First-principles data

Q: What does MEAM (force field) give for tetragonal MnFe<sub>2</sub>Co<sub>3</sub> (space group P4/mmm) ((110) biaxial strain, ε = +1.2%)?
A: The total energy per atom referenced to zero strain is 3.809 meV per atom and the average in-plane stress (tensile positive) is 4.284 GPa.

Task: estimate the AM05 result for rhombohedral YZrFeAl<sub>3</sub> (space group R3m).
Answer: magnetic moment 0.28 μB per atom

Q: What does SevenNet-0 (machine-learned potential) give for trigonal Ta<sub>2</sub>Nb<sub>4</sub>C<sub>3</sub> (space group P3m1)?
A: The volume is 14.2 Å^3/atom.

Q: What does PBEsol give for triclinic ordered Al<sub>0.5</sub>Ga<sub>1.5</sub>Se<sub>3</sub> (space group P1)?
A: The volume is 24.5 Å^3/atom.

Task: estimate the HSE06 result for Sn4SSe2Te (space group P2/m) (remark: without LO-TO splitting).
Answer: highest optical phonon frequency at Γ 158 1/cm

Task: estimate the r2SCAN+rVV10 result for orthorhombic W<sub>3</sub>SnSe<sub>4</sub>Te<sub>4</sub> (space group Pmm2) (remark: without LO-TO splitting).
Answer: highest optical phonon frequency at Γ 263 1/cm

Task: estimate the vdW-DF3-opt1 result for monoclinic ordered HfS<sub>1.5</sub>Se<sub>0.5</sub> (space group Pm).
Answer: calculated lowest direct band-gap energy E<sub>dir</sub> 0.907 eV

Q: What does SevenNet-0 (machine-learned potential) give for tetragonal W<sub>2</sub>NbB<sub>2</sub> (space group P4/mbm)?
A: The lowest ω<sub>opt</sub>(Γ) (< 0 if imaginary) is 77.79 1/cm.

Q: What does r2SCAN+D4 give for monoclinic TeBr<sub>3</sub> (space group Cm) (at 1 GPa)?
A: The calculated lowest direct band-gap energy E<sub>dir</sub> is 2.339 eV.

Q: What does r²SCAN give for tetragonal SrIn<sub>4</sub> (space group I4/mmm)?
A: The D(E) averaged from about 0.2 eV below to about 0.2 eV above E<sub>F</sub> is 0.220 states/eV per atom.

Task: estimate the SG4 result for tetragonal Pd<sub>2</sub>AuAl (space group P4/mmm).
Answer: C<sub>13</sub> 164.6 GPa, C<sub>33</sub> 214.0 GPa, C<sub>44</sub> 86.56 GPa, ν<sub>H</sub> 0.363, polycrystalline longitudinal sound velocity 4.539 km/s and transverse sound velocity v<sub>t</sub> of the polycrystalline aggregate 2.107 km/s

Q: What does PET-MAD-S 1.6+D3(BJ) (machine-learned potential) give for monoclinic SrTiO<sub>3</sub> (strontium titanate) (space group P2<sub>1</sub>/m)?
A: The volume is 16.2 Å^3/atom.
Experiment gives SrTiO3 (Pm-3m) a volume of 11.91 Å³/atom (diffraction).

Task: estimate the LDA result for zincblende cadmium sulfide (space group F-43m) (remark: doubtful).
Answer: ⟨ε<sub>∞</sub>⟩ 6.855 and long-wavelength index of refraction (isotropic average) 2.618
Experiment gives it an electronic permittivity of 5.27 (zincblende) and a refractive index of 2.5 (hawleyite, at 589 nm).

Q: What does TM give for D03 Fe<sub>3</sub>Ga (applied [001]–[110] shear of +6.75%)?
A: The D(E) averaged from about 0.2 eV below to about 0.2 eV above E<sub>F</sub> is 0.872 states/eV per atom, the mean Fermi velocity ⟨v<sub>F</sub>⟩ is 2.910 10⁵ m/s, the electron spin polarization in an energy window around E<sub>F</sub> is -46.57 % and the maximum spin magnetic moment on a single atom is 2.411 μB.
When unstrained Fe3Ga (Fm-3m) is measured, the ordered moment is 1.7 μB (for Fe).

Task: estimate the r2SCAN+SOC result for BaAl2Te4 (space group Cccm).
Answer: electron effective mass 0.34 m_e

Task: estimate the SCAN result for tetragonal InAlAsBi (space group P-4m2) (remark: doubtful: it includes the strain energy of another functional's geometry).
Answer: formation energy per atom -0.18 eV per atom

Q: What does GAM give for ScCuS2 (space group P-421m)?
A: The lowest ω<sub>opt</sub>(Γ) (< 0 if imaginary) is 37.73 1/cm.

Q: What does rVV10 give for SrZnNiSi2N (space group F222)?
A: The D(E) averaged from about 0.4 eV below to about 0.4 eV above E<sub>F</sub> is 0.335 states/eV per atom.

Q: What does PET-OMAD-S+D3(BJ) (machine-learned potential) give for monoclinic CdMg<sub>4</sub>S<sub>2</sub>Te<sub>3</sub> (space group Cm)?
A: The Hill shear modulus is 13.42 GPa, the VRH-averaged elastic modulus E is 36.66 GPa, the maximum zone-centre vibrational frequency of the computational cell is 355.8 1/cm, the ν<sub>H</sub> is 0.366, the polycrystalline longitudinal sound velocity is 4.023 km/s and the transverse sound velocity v<sub>t</sub> of the polycrystalline aggregate is 1.848 km/s.

Q: What does BEEF-vdW give for monoclinic InSbSeTe<sub>2</sub> (space group C2/m) (+1% [010] uniaxial strain)?
A: The calculated E<sub>gap</sub> is 0.16 eV.

Q: What does PBEsol+SOC give for ErAu5 (space group F-43m)?
A: The magnetic moment is 0.39 μB per atom.

Task: estimate the r²SCAN result for tetragonal ordered Sr<sub>0.8</sub>Ca<sub>0.2</sub>O (space group I4/m).
Answer: m<sub>h</sub>* (harmonic average over directions) 0.906 m_e

Task: estimate the HSE12s result for cubic ReSi (rhenium monosilicide) (space group P2<sub>1</sub>3) (remark: without LO-TO splitting).
Answer: highest optical phonon frequency at Γ 458 1/cm

Q: What does PET-OMat-S (machine-learned potential) give for WC-type TaC (space group P-6m2) (+1.12% shear strain between [11-20] and [1-100])?
A: The lowest ω<sub>opt</sub>(Γ) (< 0 if imaginary) is 413.1 1/cm.